{"formula": "In2BAs3", "sg": "I4/mmm", "xc": "DFT-LDA", "remark": "doubtful", "electronic density of states near the Fermi level (within about 0.2 eV) [states/eV per atom]": 0.532}
{"formula": "Cd4HfGeO8", "sg": "C2/m", "xc": "SevenNet-l3i5 (machine-learned potential)", "G_VRH [GPa]": 38.53, "aggregate Young's modulus Y (VRH) [GPa]": 104.7, "Poisson's ratio (Hill)": 0.359, "polycrystalline longitudinal sound velocity [km s⁻¹]": 4.994, "v_t (polycrystal) [km s⁻¹]": 2.341, "Debye temperature (elastic) [K]": 325.7}
{"formula": "orthorhombic ordered In0.8Ga0.2As0.6Sb0.4", "sg": "No. 44", "case": "+2.25% (010) biaxial strain, out-of-plane dimension fixed", "xc": "GGA-PBEsol", "calculated bandgap energy [eV]": 0.0}
{"formula": "tetragonal Ag2CuPbSe4", "sg": "No. 82", "xc": "GAM", "electronic density of states near the Fermi level (within about 0.2 eV) [states/eV per atom]": 0.599}
{"formula": "Zr6Si2BC", "sg": "C2/m", "xc": "PET-OMat-S (machine-learned potential)", "formation energy from the elements [eV per atom]": -0.7}
{"formula": "tetragonal Mn2HgGa", "sg": "No. 123", "case": "in the unit cell of Mn2ZnGa", "xc": "WC", "electronic density of states near the Fermi level (within about 0.2 eV) [states/eV per atom]": 0.430, "mean Fermi speed [10⁵ m/s]": 3.654, "DOS spin polarization near E_F [%]": -33.47, "maximum site-projected spin moment [Bohr magnetons]": 2.465}
{"formula": "Pb2Zn2S3Te", "sg": "Amm2", "case": "on the lattice of Pb2Cd2S3Te", "xc": "r²SCAN", "direction-averaged hole mass m_h (harmonic mean) [m_e]": 0.788}
{"formula": "hexagonal SnZnS2", "sg": "No. 186", "xc": "rev-vdW-DF2", "electron effective mass [m_e]": 0.47}
{"formula": "monoclinic Y3CoC4", "sg": "No. 12", "xc": "r²SCAN", "crystallographic density D_x [g/cc]": 5.371, "average distance from each atom to its closest neighbor [angstrom]": 1.828, "length of lattice vector a [angstrom]": 16.10, "b-axis lattice constant [angstrom]": 3.577, "c lattice constant [angstrom]": 4.062, "β (conventional cell) [degrees]": 99.02}
{"formula": "monoclinic C3H6MoN2O6", "sg": "No. 11", "case": "pressure: 4.5 GPa", "xc": "HSE", "remark": "doubtful", "direction-averaged hole mass m_h (harmonic mean) [m_e]": 2.009}
{"formula": "2H beta-gallium monoselenide", "xc": "B3LYP", "calculated minimum direct band gap [eV]": 2.178, "median photon energy hν for optical transitions [eV]": 5.902, "experimental value": "smallest direct gap 1.97 eV (powder, diffuse reflectance)"}
{"formula": "rhombohedral ordered In0.4Ga0.6N", "sg": "No. 160", "case": "+1% strain applied along the [11-20] axis", "xc": "r²SCAN", "c lattice constant [angstrom]": 41.00, "crystallographic density D_x [g/cc]": 6.431, "average distance from each atom to its closest neighbor [angstrom]": 1.995, "shortest In–neighbor distance in the first coordination shell [angstrom]": 2.101, "maximum distance from In to its first-shell neighbors [angstrom]": 2.176, "mean lateral strain ε_lat [%]": -0.276}